Computed values

Crystal; Symmetry; System; Method; Remark; net magnetization [μ_B/atom]; expt.
trigonal MoVS₂Se₂; P3m1, trigonal; -; LDA; -; 0.00; -
orthorhombic ordered NaMnP₀.₂₅As₀.₇₅; Pmm2, orthorhombic; -; PBE; -; 0.53; -
CrCoSeTe; -; two-dimensional (2D) nanosheet; PBE; doubtful; 0.27; -
AgFeSbO4; P4322; -; PBE+U; -; 0.00; -
hexagonal SbVSe₄; P6̄m2, hexagonal; ferromagnetic configuration; PBE+D3(BJ); -; 0.15; -
rhombohedral TiIrO₃; R3c, rhombohedral; -; SCAN; -; 0.20; -
K3NiSi2O7; P63/mmc; -; PBE+U; -; 0.23; -
L10 CoPt; -; -; WC; -; 1.10; net moment = 1.2 μB/atom